Simulation summary

VTiPb2S6 [Pmm2, No. 25]
functional: LDA
volume per atom: 21.2 Å³/atom

vacancy-ordered double perovskite Rb2TiCl6 [Fm-3m]
functional: r2SCAN
volume per atom: 27.8 Å³/atom
lab value: volume 27.13 Å³/atom (diffraction)

cubic double perovskite ReCrSr2O6, +1% (001) biaxial strain
functional: PBE
remark: doubtful
volume per atom: 12.3 Å³/atom

MoSSe [P-6m2, No. 187]
functional: CHGNet 0.3.0+D3(BJ) (machine-learned potential)
volume per atom: 18.5 Å³/atom

CoNaF4 [Cmmm, No. 65]
functional: PBEsol
volume per atom: 12.8 Å³/atom

MnPS3 [C2/m, No. 12]
functional: rev-vdW-DF2
volume per atom: 19.9 Å³/atom

BaSrZr2O6 [Cmmm]
functional: SevenNet-0 (machine-learned potential)
volume per atom: 15.0 Å³/atom

K3CoF6 [Fm-3m], +4.5% biaxial strain in the (001) plane
functional: PBEsol
volume per atom: 17.8 Å³/atom

TiO2 [P3121, No. 152], -0.75% axial strain in the [0001] direction
functional: Buckingham (force field)
volume per atom: 21.4 Å³/atom
lab value: unstrained TiO2 (P42/mnm): volume 10.41 Å³/atom (diffraction)

Bi3As5 [R3m, No. 160], external pressure of 1 GPa
functional: PET-MAD-S 1.6 (machine-learned potential)
remark: doubtful: it relaxed to a cell whose proportions differ from the given one's by over 8%
volume per atom: 27.3 Å³/atom

InScB2O6 [R-3, No. 148], +2.4% axial strain in the [1-100] direction
functional: PET-MAD-S 1.6 (machine-learned potential)
volume per atom: 10.3 Å³/atom

Co [Fm-3m, No. 225]
functional: PBE
remark: doubtful
volume per atom: 10.3 Å³/atom
lab value: volume 11.17 Å³/atom (diffraction)

Mn2Sc2N3Cl3 [P-6m2, No. 187]
functional: SevenNet-l3i5 (machine-learned potential)
volume per atom: 15.8 Å³/atom

CoFe3 [C2/m]
functional: PBE
volume per atom: 10.6 Å³/atom

Sn3Si2GeO12 [P2, No. 3]
functional: r2SCAN
volume per atom: 14.0 Å³/atom

Fe2Mn [P-3m1, No. 164], -4.5% (0001) biaxial strain
functional: MEAM (force field)
volume per atom: 11.4 Å³/atom